{"compound": "GaAl2P2Sb", "space_group": "I-4m2, #119", "system": "-3.6% uniaxial strain along [001], other dimensions held", "method": "DD-RSH-CAM", "calculated band gap Eg [eV]": 1.53}
{"compound": "CoNi3Si8", "space_group": "Pm-3m, #221", "method": "hybrid DFT (HSE06)", "calculated band gap Eg [eV]": 0.00}
{"compound": "Hf3Fe2Ni", "space_group": "P4/mmm", "system": "+3% uniaxial strain along [100], other dimensions held", "method": "hybrid DFT (HSE06)", "calculated band gap Eg [eV]": 0.00}
{"compound": "PtAg5", "space_group": "P-6m2", "method": "DFT (PBEsol)", "calculated band gap Eg [eV]": 0.00}
{"compound": "MgTiPt2", "space_group": "P4/mmm", "method": "r2SCAN+SOC", "calculated band gap Eg [eV]": 0.00}
{"compound": "PdAu2AgIn", "space_group": "P3m1, #156", "method": "hybrid DFT (HSE06)", "calculated band gap Eg [eV]": 0.00}
{"compound": "InCu", "space_group": "Cmcm", "method": "hybrid DFT (HSE06)", "calculated band gap Eg [eV]": 0.00}
{"compound": "zinc-blende ZnS", "expt.": "band gap 3.6 eV (sphalerite)", "method": "DFT (LDA)", "calculated band gap Eg [eV]": 2.11}
{"compound": "BaBi2O4", "space_group": "R-3m, #166", "method": "rMGGAC", "calculated band gap Eg [eV]": 2.68}
{"compound": "MgCd3", "space_group": "Pm-3m, #221", "expt.": "MgCd3 (DO_19, P63/mmc): band gap 0 eV (a metal, no gap)", "method": "DFT (r2SCAN)", "calculated band gap Eg [eV]": 0.00}
{"compound": "CoNiGeSi3", "space_group": "R3m, #160", "method": "DFT (r2SCAN)", "calculated band gap Eg [eV]": 0.00}
{"compound": "CsLiSnCl6", "space_group": "P312, #149", "method": "DFT (r2SCAN)", "calculated band gap Eg [eV]": 3.59}
{"compound": "NaBC", "space_group": "P-6m2, #187", "method": "HSE03", "calculated band gap Eg [eV]": 0.80}
{"compound": "ZnO", "space_group": "P3m1, #156", "system": "+2.4% biaxial strain in the (0001) plane", "expt.": "unstrained ZnO (hexagonal, P63mc): band gap 3.35 eV", "method": "TASK", "calculated band gap Eg [eV]": 1.93}
{"compound": "Sc2HfNbGe2", "space_group": "P-4m2, #115", "method": "DFT (r2SCAN)", "calculated band gap Eg [eV]": 0.00}
{"compound": "SrCaPb2TeSe2S", "space_group": "Pm, #6", "method": "HSEsol", "calculated band gap Eg [eV]": 2.04}
{"compound": "In2Ga4PSb5", "space_group": "P3m1, #156", "system": "on the lattice of In2Ga4PAs5", "method": "HISS", "calculated band gap Eg [eV]": 0.62}
{"compound": "Fr2ZnF4", "space_group": "I4/mmm, #139", "method": "HSEsol+SOC", "calculated band gap Eg [eV]": 6.26}
{"compound": "Ta2Ni", "space_group": "Fmmm, #69", "expt.": "Ta2Ni (C16, I4/mcm): band gap 0 eV (a metal, no gap)", "method": "HSEsol", "calculated band gap Eg [eV]": 0.00}
{"compound": "BaGa2SiSe6", "space_group": "P1, #1", "expt.": "BaGa2SiSe6 (alloy, R3): band gap 2.88 eV", "method": "DFT (PBEsol)", "calculated band gap Eg [eV]": 2.01}
{"compound": "BaSrSc4S4Se4", "space_group": "C222, #21", "method": "DSH", "calculated band gap Eg [eV]": 4.18}
{"compound": "Rb2NaInI4", "space_group": "P2/m, #10", "system": "+0.75% biaxial strain in the (100) plane", "method": "hybrid DFT (HSE06)", "calculated band gap Eg [eV]": 3.48}
{"compound": "RbNbSe3", "space_group": "Cmc2_1, #36", "system": "+2% biaxial strain in the (001) plane, other dimensions held", "method": "r2SCANh", "calculated band gap Eg [eV]": 0.64}
{"compound": "KF3", "space_group": "R-3m, #166", "method": "DD-r2SCANH", "calculated band gap Eg [eV]": 6.93}
{"compound": "Li2TlAsBr6", "space_group": "R-3, #148", "system": "on the lattice of Li2TlSbBr6", "method": "DD-r2SCANH", "calculated band gap Eg [eV]": 4.22}
{"compound": "In4PAs2Sb", "space_group": "I-42m, #121", "method": "DFT (r2SCAN)", "calculated band gap Eg [eV]": 0.20}
{"compound": "Ti2SiC", "space_group": "R3m, #160", "method": "DFT (r2SCAN)", "calculated band gap Eg [eV]": 0.00}
{"compound": "Al3NP2", "space_group": "P3m1", "system": "at 10 GPa", "method": "hybrid DFT (HSE06)", "calculated band gap Eg [eV]": 0.98}
{"compound": "In2GeTe", "space_group": "I-42d, #122", "system": "-0.8% biaxial strain in the (001) plane", "method": "hybrid DFT (HSE06)", "calculated band gap Eg [eV]": 0.43}
{"compound": "TaAlRu3", "space_group": "Cmcm", "method": "r2SCAN+SOC", "calculated band gap Eg [eV]": 0.00}
{"compound": "CdZn3S4", "space_group": "Amm2", "system": "on the lattice of MgZn3S4", "expt.": "Cd0.25Zn0.75S (alloy, P63mc): band gap 3.2 eV (film, optical absorption)", "method": "DD-r2SCANH", "calculated band gap Eg [eV]": 3.51}
{"compound": "ScCu4Zn", "space_group": "F-43m, #216", "method": "LDA+U", "calculated band gap Eg [eV]": 0.00}